Task: estimate the DFT (LDA) result for Pd (Fm-3m).
Answer: G$_{VRH}$ 55.15 GPa, aggregate Young's modulus Y (VRH) 153.1 GPa, single-crystal elastic constant C11 268.6 GPa, single-crystal elastic constant C12 207.5 GPa, single-crystal elastic constant C44 81.88 GPa and Voigt-Reuss-Hill Poisson ratio ν$_{VRH}$ 0.388
As measured, Pd (Fm-3m) has a shear modulus of 48 GPa (fcc, 293 K), a Young's modulus of 113 GPa (291 K), a C11 of 227.1 GPa (single crystal, 300 K), a C12 of 176 GPa (fcc, 298 K), a C44 of 71.37 GPa (single crystal, 293 K, ultrasonic) and a Poisson's ratio of 0.39 (296 K, annealed).

Task: estimate the SevenNet-l3i5 (machine-learned potential) result for VMoC (R3m).
Answer: lowest optical phonon frequency at Γ (imaginary shown as negative) 173.6 1/cm

Q: What does DFT (LDA) give for B1 barium telluride?
A: The calculated electronic band gap is 1.43 eV.

Task: estimate the DFT-PBEsol result for α-tin (under an applied pressure of 1.5 GPa).
Answer: average volume per atom 33.8 Å^3/atom
Experimentally, Sn (Fd-3m) at ambient pressure has a volume of 34.19 Å³/atom (diffraction).

Task: estimate the DFT (r2SCAN) result for RhNiAl$_2$ (P4/mmm).
Answer: bulk elastic modulus 194 GPa

Q: What does hybrid DFT (HSE06) give for TiPtSi (F$\bar{4}$3m)?
A: The calculated minimum direct energy gap is 2.711 eV.

Q: What does DFT (r2SCAN) give for BaAg2S2 (I4/mmm)?
A: The E$_{form}$ is -1.04 eV atom⁻¹.

Task: estimate the DFT-PBEsol result for GeO$_2$ (germanium dioxide) (P4$_2$/mnm) (constrained to the OsO$_2$ lattice).
Answer: lowest optical phonon frequency at Γ (imaginary shown as negative) 130.2 1/cm

Task: estimate the PW91 result for rock salt strontium sulfide (+2.4% (001) biaxial strain).
Answer: hole effective mass m$_h$* harmonically averaged over directions 0.532 mₑ

Q: What does PET-OMat-S (machine-learned potential) give for rock salt hafnium nitride (-0.8% [110] uniaxial strain)?
A: The lowest optical phonon frequency at Γ (imaginary shown as negative) is 472.9 1/cm.

Q: What does Stillinger-Weber (force field) give for ZnSe (zinc selenide) (under an applied pressure of 2 GPa)?
A: The average volume per atom is 22.1 Å^3/atom.
Measurements on ZnSe (F-43m) at ambient pressure find a volume of 22.55 Å³/atom (diffraction).

Q: What does DFT-PBEsol give for NiRu (R$\bar{3}$m) (constrained to the NiCu lattice)?
A: The electronic DOS in a window of about ±0.2 eV centered on the Fermi energy is 1.109 states/eV per atom, the mean Fermi velocity ⟨v$_F$⟩ is 4.153 10⁵ m/s, the maximum atom-resolved spin moment is 0.000 μ_B, the direction-averaged Drude plasma frequency is 8.358 eV, the intraband plasma frequency ω$_p$ (E ∥ ab) is 8.850 eV and the c-axis Drude plasma frequency is 7.274 eV.

Task: estimate the PET-OMAD-S (machine-learned potential) result for Ti$_2$InC MAX phase (under an applied pressure of 10 GPa).
Answer: average volume per atom 13.7 Å^3/atom

Task: estimate the DFT-PBEsol result for Be (beryllium) (P6$_3$/mmc) (under an applied pressure of 4.5 GPa) (remark: without LO-TO splitting).
Answer: highest phonon wavenumber at q = 0 (without LO–TO splitting) 729 1/cm

Task: estimate the DFT-PBEsol result for 2H-silicon carbide.
Answer: single-crystal elastic constant C33 546.0 GPa, single-crystal elastic constant C44 150.1 GPa, Voigt-Reuss-Hill Poisson ratio ν$_{VRH}$ 0.175, empirical Vickers hardness estimate 27.89 GPa, polycrystalline longitudinal sound velocity 12.07 km/s and v$_t$ (polycrystal) 7.572 km/s
As measured, SiC (phase not stated) has a Poisson's ratio of 0.14 (ceramic), a longitudinal speed of sound of 11800 m/s (ceramic, 1.8% porosity) and a transverse speed of sound of 7750 m/s, or 7.75 km/s (ceramic, ultrasonic pulse-echo). As measured, SiC (α, P63mc) has a Vickers hardness of 2400 kgf/mm² (pressureless-sintered dense commercial ceramic).

Task: estimate the DFT (r2SCAN) result for GaB$_2$N$_2$P (P3m1).
Answer: average volume per atom 9.8 Å^3/atom

Task: estimate the DFT (r2SCAN) result for rock salt tantalum carbide (under an applied pressure of 5 GPa).
Answer: electrical resistivity at 300 K 18.0 micro-ohm cm
Measurements on TaC (NaCl type, Fm-3m) at ambient pressure find a resistivity of 30 μΩ cm.

Q: What does DFT-PBE give for rock-salt NaF (Fm-3m) (+2% uniaxial strain along [111], other dimensions held)?
A: The E$_{strain}$ is 1.301 meV/atom and the longitudinal stress in uniaxial tension (+) or compression (−) is 1.588 GPa.

Task: estimate the DFT (LDA) result for ScInAlN$_3$ (P3m1) (+3% [0001] uniaxial strain).
Answer: calculated minimum direct energy gap 1.897 eV

Task: estimate the r²SCAN+rVV10 result for LiBGeO4 (I-4) (-0.8% biaxial strain in the (001) plane).
Answer: calculated electronic band gap 5.33 eV

Q: What does hybrid DFT (HSE06) give for Ga$_2$AlN$_3$ (I$\bar{4}$m2) (+0.5% (001) biaxial strain)?
A: The calculated minimum direct energy gap is 3.749 eV.
In experiments on Ga2AlN3 (alloy, P63mc), the band gap is 4.09 eV (film, photoluminescence peak).

Task: estimate the DFT (r2SCAN) result for In (I4/mmm).
Answer: ρ$_{0λ}$ within the basal plane 6.742 10⁻¹⁶ Ω m² and bulk resistivity × MFP, c direction 7.753 10⁻¹⁶ Ω m²

Task: estimate the DFT-PBEsol result for half-Heusler ScNiSb (+0.5% (111) biaxial strain).
Answer: average volume per atom 18.4 Å^3/atom

Q: What does optB88-vdW give for LiCdP (F$\bar{4}$3m) (constrained to the LiZnP lattice) (remark: without LO-TO splitting)?
A: The highest phonon wavenumber at q = 0 (without LO–TO splitting) is 373 1/cm.